Task: estimate the DFT (PBEsol) result for w-BN (-1.5% uniaxial strain along [11-20]) (remark: without LO-TO splitting).
Answer: highest zone-center phonon 1125 cm-1
Measurements on unstrained BN (hexagonal, AA' stacking, P63/mmc) find a highest zone-centre phonon of 1366 cm⁻¹ (Raman spectroscopy).

Task: estimate the PET-OMat-S (machine-learned potential) result for beta-ZrSi in Cmcm (-1.2% uniaxial strain along [010]) (remark: without LO-TO splitting).
Answer: highest zone-center phonon 386 cm-1

Q: What does DFT (PBEsol) give for InCu₂O₄ in I4₁/a (remark: doubtful)?
A: The elastic constant C44 is 45.35 GPa, the Poisson's ratio (Hill average) is 0.352, the longitudinal speed of sound in a polycrystal is 5.892 km/s, the transverse speed of sound in a polycrystal is 2.819 km/s and the elastic Debye temperature is 434.3 K.

Q: What does optB86b-vdW give for AuCaSb in P6₃mc (-2.4% uniaxial strain along [1-100])?
A: The density of states within about 0.2 eV of the Fermi level is 0.117 states/eV per atom.

Q: What does PET-OMAD-S (machine-learned potential) give for GaPd₂AgSr in I4̄m2 (remark: without LO-TO splitting)?
A: The highest zone-center phonon is 189 cm-1.

Task: estimate the r2SCAN+D3(BJ) result for Te4O4Se3S in Cm.
Answer: electron effective mass 0.25 m_e

Q: What does PBEsol+DMFT give for HgTiSe₂ in R3m?
A: The largest lasting moment of a d shell in the paramagnet is 0.073 μB, the largest instantaneous moment of a d shell is 1.495 μB and the mass enhancement of the quasiparticles is 1.077.

Task: estimate the hybrid DFT (HSE06) result for CuCo₂SrO₄ in P4/mmm (remark: doubtful: the cell isn't fully relaxed).
Answer: highest zone-centre vibration of the computed cell 686.1 cm⁻¹ and largest spin moment on one atom 2.649 μB

Task: estimate the hybrid DFT (HSE06) result for AgK₂Cs₃Sb₂ in R3̄m (-4.5% biaxial strain in the (0001) plane).
Answer: strain normal to the (0001) plane 1.593 %

Task: estimate the HSE06+BSE result for HfGeO₄ in I4₁/amd (on the lattice of HfSiO4).
Answer: binding energy of the lowest direct exciton 0.606 eV and refractive index at 589 nm with excitons 1.992

Task: estimate the DFT (LDA) result for Ru₃ZrB in Pm3̄m.
Answer: volume 13.3 Å³/atom

Q: What does rVV10 give for BiAsSe₃ in R3m?
A: The lowest optical phonon at the zone centre (negative if imaginary) is 32.19 cm⁻¹.